When Br6 Cd1 Li2 Pb1 in R3, no. 146 is calculated with PBEsol, the Debye temperature from elastic constants is 155.7 K.
Measurements on SrSi2 (P4332) find a Debye temperature of 380 K (polycrystal, from elastic constants, quoted from Hashimoto et al.). When strontium disilicide in R-3m, no. 166 is calculated with PBEsol, the Debye temperature from elastic constants is 387.1 K.